Calculated properties

[RPBE] stishovite (silica), (001)-oriented surface, 4.0 Å slab: theoretical band gap = 1.80 eV [lab value: bulk SiO2 (P42/mnm): optical gap = 8.75 eV (single crystal, 290 K, optical absorption threshold)]
[revPBE] In2Ga2PSbAs2 [C2] (remark: doubtful: it includes the strain energy of another functional's geometry): In2Ga2PAs3–In2Ga2PSb3 mixing energy (C2 endmembers as reference) = 6.424 meV/atom
[r2SCAN meta-GGA] intermetallic La4Pb3 [I-43d], Ga_Pb center, on 1 of 12 sublattice sites: lattice constant a = 9.890 Å, mean dopant-site bond length (CN = 8) = 3.368 Å, relative change in volume per atom = -1.028 %
[DFT (PBEsol)] intermetallic NiCuAl2 [P4/mmm]: compression modulus = 152 GPa
[DFT (PBEsol)] bct Sn [I4/mmm], (110) surface, 15.1 Å film: work function = 4.06 eV [lab value: Sn (A5, I41/amd): work function = 4.31 eV (photoelectric)]
[PBE+D3(BJ)] 3R-niobium disulfide [R3m], atomically thin sheet, 3-layer: cleavage energy = 0.57 J m⁻²
[DFT (PBE)] intermetallic CuAl6 [C2/m], (100)-oriented surface, 4.4 Å slab: avg. NN distance rNN = 2.597 Å, separation of the film's two opposite outermost atomic planes = 3.060 Å, minimum interatomic distance = 2.576 Å
[DFT (PBEsol)] tantalum niobium nitride (TaNbN) [P31m], B_N center (site 2 of 2), on 1 of 9 sublattice sites: electronic density of states near the Fermi level (within about 0.4 eV) = 0.356 states/eV per atom
[LDA (VWN)] intermetallic Rh2Bi [Fm-3m], Pb_Bi center, on 1 of 8 sublattice sites: electronic density of states near the Fermi level (within about 0.4 eV) = 0.591 states/eV per atom
[DFT (PBEsol)] magnesium nickel platinum boride (Mg3Ni18Pt2B6) [Immm], near pair (remark: doubtful): electronic density of states near the Fermi level (within about 0.4 eV) = 0.721 states/eV per atom
[DFT (PBEsol)] alpha-cristobalite germanium dioxide: cell volume per atom = 14.9 Å³/atom [lab value: GeO2 (P42/mnm): volume = 9.26 Å³/atom (diffraction)]
[PBE+D3(BJ)] InGaO2 [P3m1], sheet, 1 layer (remark: doubtful): cleavage energy = 0.30 J m⁻²
[DFT (PBEsol)] SnSi3Ge3C [Cm]: electronic density of states near the Fermi level (within about 0.4 eV) = 0.193 states/eV per atom
[SevenNet-l3i5+D3(BJ) (machine-learned potential)] ordered Mg0.5Zn0.5O [P3m1], (11-20)-oriented surface, 6.5 Å slab: surface energy γ = 1.42 J m⁻²
[HSE06@PBE] 3R-molybdenum disulfide, atomically thin sheet, number of layers: 1 (remark: doubtful: the step to a band edge, which was taken from another method's bands, may not hold here): CBM depth below vacuum = 3.67 eV [lab value: MoS2 (P63/mmc): electron affinity = 4 eV]
[r2SCAN meta-GGA] Ti2Ta2NbVC6 [Amm2], neutral v_C center (site 2 of 6), 24 atoms per supercell: electronic density of states near the Fermi level (within about 0.4 eV) = 0.352 states/eV per atom
[DFT (PBEsol)] tungsten molybdenum carbide (W2MoC3) [Cm]: electronic density of states near the Fermi level (within about 0.4 eV) = 0.178 states/eV per atom
[MACE-MPA-0 (machine-learned potential)] lutetium yttrium oxide (LuYO3) [P3m1]: cell volume per atom = 13.3 Å³/atom
[DFT (PBE)] HfWN2 [P-6m2], (11-20) surface, 7.3 Å film: avg. NN distance rNN = 2.085 Å, separation of the film's two opposite outermost atomic planes = 6.196 Å, minimum interatomic distance = 2.014 Å
[DFT (PBE)] molybdenum monocarbide (MoC) [P63/mmc], (10-10)-oriented surface, 7.5 Å slab (remark: doubtful: it includes the strain energy of another functional's geometry): surface energy γ = 2.17 J m⁻²
[DFT (PBEsol)] tetragonal WSi2 [I4/mmm], under -3.6% of biaxial strain in the (001) plane: lattice constant a = 3.089 Å, unit-cell edge length c = 7.956 Å [lab value: unstrained WSi2 (I4/mmm): a = 3.211 Å]
[HSE06@PBE] o-hafnium oxide [Pca21], (100)-oriented surface, 5.2 Å slab: theoretical Eg^dir = 5.937 eV [lab value: bulk HfO2 (phase not stated): smallest direct gap = 5.9 eV]
[r2SCANh] Hg3Zn3Se3Te2S [P31m] (remark: doubtful: it includes the strain energy of another functional's geometry): HgZnSeTe–HgZnSeS mixing energy (P3m1 endmembers as reference) = -7.894 meV/atom
[DFT (PBEsol)] monoclinic zirconia, neutral V_Zr center, 24 atoms per supercell: mean outward NN displacement Δr around the defect = 0.227 Å, largest atomic shift in the host crystal = 0.861 Å